Calculations on K₃TaS₂Se₂ (space group Fmm2) (fixed Rb₃TaS₂Se₂ cell) with DFT-PBEsol yield a calculated VBM–CBM gap of 2.28 eV. Calculations on chalcopyrite AgGaS₂ (space group I-42d) with DFT-PBEsol yield a cell volume per atom of 20.9 Å3/atom. When it is measured, the volume is 21.15 Å³/atom (diffraction). With DFT-PBEsol, we obtain for Na₂ThSb₂ (space group P-3m1) a frequency of the lowest Γ-point optical mode (negative values denote imaginary frequencies) of 93.01 cm-1. With TPSS, we obtain for SnSi3 (space group Cm) a calculated VBM–CBM gap of 0.38 eV. With MACE-MPA-0 (machine-learned potential), we obtain for Sr2K2NiO2Te2 (space group I4/mmm) (remark: not the ground state) a compression modulus of 32 GPa. Calculations on CoPd₃ (space group P4/mmm) with SOGGA yield a frequency of the lowest Γ-point optical mode (negative values denote imaginary frequencies) of 118.2 cm-1. With DFT-r2SCAN, we obtain for TiVWCo (space group Imm2) a DOS within ~0.4 eV of EF of 0.664 states/eV per atom and a highest Γ-point phonon frequency of the simulation cell of 326.4 cm-1. Calculations on ZrSi₂C₃ (space group Imm2) with DFT-PBEsol yield a Debye temperature (elastic) of 543.6 K. With DFT-r2SCAN, we obtain for CaSc₂TiO₆ (space group R3) a ρ of 3.839 g cm⁻³, an average distance from each atom to its closest neighbor of 2.017 Å, an a of 5.357 Å, a c-axis length of 14.30 Å and a ⟨d⟩ from the Sc site to its 6 NNs of 2.122 Å. With DFT-HSE06, we obtain for Nb₂IrCo₅ (space group Amm2) a DOS within ~0.2 eV of EF of 0.376 states/eV per atom. With DFT (LDA), we obtain for Sr2MgSe3 (space group Immm) a calculated VBM–CBM gap of 1.91 eV. With PET-MAD-S 1.6+D3(BJ) (machine-learned potential), we obtain for BiRhBr6 (space group C2) (remark: without LO-TO splitting) a highest-frequency Γ mode without LO–TO splitting of 246 cm-1.